DFT results

chalcopyrite zinc germanium phosphide (space group I-42d, No. 122); r2SCAN; electronic permittivity by r2SCAN 10.57 [measured: electronic permittivity = 10.07 (chalcopyrite)]
NbS4 (niobium sulfide) (space group C2/m, No. 12), no spin; HSEsol; calculated least direct gap 1.64 eV; density 2.92 g/cm³ [measured: NbS4 (amorphous): density = 3.38 g/cm³ (mechanochemically prepared powder, gas pycnometry)]
CrS (chromium(II) sulfide) (space group P4_2/mmc, No. 131); r2SCAN; largest atomic moment 3.31 μB; magnetisation 0.00 T; lead of parallel spins over the best other order -27.6 meV per magnetic atom [measured: CrS (monoclinic, C2/c): ordered moment = 3.4 μB (for Cr, neutron diffraction)]
InSb (indium antimonide) (space group Pa-3, No. 205); PBEsol; formation energy -0.02 eV/atom [measured: InSb (F-43m): formation enthalpy = -31.13 kJ/mol (298 K)]
ThPb intermetallic (space group P-6m2, No. 187); r2SCAN; magnetic moment 0.00 μB/atom
Li2Ba2LaN3 (lithium barium lanthanum nitride) (space group P3m1, No. 156); r2SCAN; magnetic moment 0.00 μB/atom
Si3N4 (space group P2/m); r2SCAN; bulk modulus 172 GPa; shear modulus 95 GPa; Young's modulus 241 GPa [measured: Si3N4 (P63/m): bulk modulus = 270 GPa (equation of state); Si3N4 (phase not stated): shear modulus = 122 GPa, Young's modulus = 300 GPa (ceramic, hot pressed)]
ZnZr2N2Cl4 (space group Pmm2, No. 25); HSE06; calculated band gap 3.09 eV
YCrFeSi2 (space group P4/nmm), double counting: fixed, kelvin: 600; PBEsol+DMFT at 600 K with a fixed double counting; magnetic ions' share of the states at the poorer edge of the gap by DMFT, taken as 0 if there is no gap or a wide band sets it 0.0 %
NaBe4As3 (space group P4/mmm); PBE; density 3.57 g/cm³; energy above competing phases 10 meV/atom; cohesive energy 3.32 eV/atom
cubic K2LiAlF6 (space group Fm-3m, No. 225); G0W0@r²SCAN; least direct gap by G0W0 from r2SCAN 13.00 eV; excess of the least direct gap over the band gap by G0W0 from r2SCAN 0.00 eV
ordered K1.5Na0.5BeF4 (space group P-3m1, No. 164); PBE; density 2.50 g/cm³; energy above competing phases -1 meV/atom; cohesive energy 4.52 eV/atom
Ca2La2Cu4O9 (calcium lanthanum copper oxide) (space group C2/m, No. 12); HSE06; calculated band gap 2.28 eV
Sr4Ni11O25 (strontium nickel oxide) (space group P-1, No. 2); r²SCAN+rVV10; density 5.11 g/cm³; energy above competing phases 52 meV/atom; cohesive energy 4.78 eV/atom
Pb2Ac2O7 (lead actinium oxide) (space group Fd-3m, No. 227); r2SCAN; formation energy -2.31 eV/atom
KGdPd4 intermetallic (space group F-43m, No. 216); r2SCAN; largest atomic moment 7.11 μB; magnetisation 0.72 T; size of the spin polarisation at Fermi level 58 %; lead of parallel spins over the best other order 6 meV per magnetic atom
Bi2SiO5 (bismuth metasilicate) (space group Aem2, No. 39); r2SCAN; volume 13.8 Å³/atom
YAuBi intermetallic (space group Pnma, No. 62); r2SCAN; magnetic moment 0.00 μB/atom
As4S (space group C2/c); r2SCAN; magnetic moment 0.00 μB/atom
BCN (space group P3m1, No. 156); r2SCAN; volume 5.8 Å³/atom
Ni6Sn2Si (space group P-62m); r2SCAN; bulk modulus 156 GPa
Cd3GaSb3 (cadmium gallium antimonide) (space group P-1, No. 2); r²SCAN+rVV10; volume 29.9 Å³/atom
LuCl3 (lutetium chloride) (space group P6_3/mmc, No. 194); r²SCAN+rVV10; volume 30.7 Å³/atom
Tb2ReOs3 intermetallic (space group P6_3/mmc, No. 194); PBE; volume 18.3 Å³/atom